Computed values

DFT (PBEsol) gives ordered Ba0.5Ca0.5HfO3 (space group Amm2) an electron effective mass of 0.62 mₑ.
WC gives hexagonal cadmium sulfide an electron effective mass of 0.12 mₑ. As measured, CdS (P63mc) has an electron mass of 0.2 m_e (0 K).
DFT-LDA gives GeZnO2 (space group P3m1) (on the lattice of CdZnO2) (remark: doubtful) an electron effective mass of 0.75 mₑ.
PBEsol+D3 gives bromine trifluoride (space group Cmc2_1) an electron effective mass of 1.49 mₑ.
mBJ predicts that Ba3Ti2SnO9 (space group Cm) (on the lattice of Pb3Ti2SnO9) (remark: doubtful) has an electron effective mass of 1.43 mₑ.
revPBE+D3(BJ) predicts that InAlS3 (space group Cm) (-2% uniaxial strain along [010]) has an electron effective mass of 0.35 mₑ.
PBE+D3(BJ) predicts that ordered WS1.5Se0.5 (space group Cm) (remark: doubtful) has an electron effective mass of 0.50 mₑ.
r2SCAN+D3(BJ) predicts that Cd2ZnCl6 (space group P-3m1) (+1.5% uniaxial strain along [11-20]) has an electron effective mass of 0.38 mₑ.
r2SCAN meta-GGA predicts that ordered Si0.5Ge2.5N4 (space group I-4) (-2% biaxial strain in the (001) plane) has an electron effective mass of 0.25 mₑ.
DFT (PBEsol) predicts that TiSi3O8 (space group P-4m2) (+2% uniaxial strain along [001]) has an electron effective mass of 3.28 mₑ.
r2SCAN meta-GGA gives β-yttrium disilicate (space group C2/m) (+3% uniaxial strain along [001]) an electron effective mass of 0.52 mₑ.
DFT-LDA predicts that bismuth tellurobromide (space group Pnma) has an electron effective mass of 0.25 mₑ. Experiment gives BiTeBr (P3m1) an electron mass of 0.16 m_e (in the basal plane, Shubnikov-de Haas oscillations).
optB88-vdW gives titanium orthosilicate (space group C2) (remark: doubtful) an electron effective mass of 2.03 mₑ.
DFT (PBEsol) predicts that K4HI3 (space group P4/mmm) has an electron effective mass of 0.38 mₑ.
rVV10 gives WMo3Te8 (space group P-6m2) (+3% uniaxial strain along [1-100]) (remark: doubtful) an electron effective mass of 0.60 mₑ.
GLLB-SC predicts that ordered NaTa0.5Nb0.5O3 (space group R3) (+2% biaxial strain in the (0001) plane) (remark: doubtful) has an electron effective mass of 3.47 mₑ.
TASK gives Ge3C5 (space group Cm) an electron effective mass of 0.48 mₑ.
DFT (PBE) gives ordered La2Hf0.5Ti1.5O7 (space group R-3m) (remark: doubtful) an electron effective mass of 1.12 mₑ.
DFT (PBE) gives NaAlTe2 (space group I4/mcm) (-1.5% biaxial strain in the (001) plane) an electron effective mass of 0.28 mₑ.
AM05 gives Cs4TiSnCl12 (space group P4/mmm) an electron effective mass of 3.33 mₑ.
PBE+D3 gives HgZn5S4Se2 (space group Cm) an electron effective mass of 0.13 mₑ.
rVV10 predicts that AlN (space group P63/mmc) has an electron effective mass of 0.30 mₑ.
LDA+U gives ScCu2InO4 (space group C2/m) (-1.5% biaxial strain in the (010) plane) an electron effective mass of 0.48 mₑ.
DFT (PBEsol) predicts that ordered CuIn0.5Al0.5Te2 (space group I-4) has an electron effective mass of 0.06 mₑ.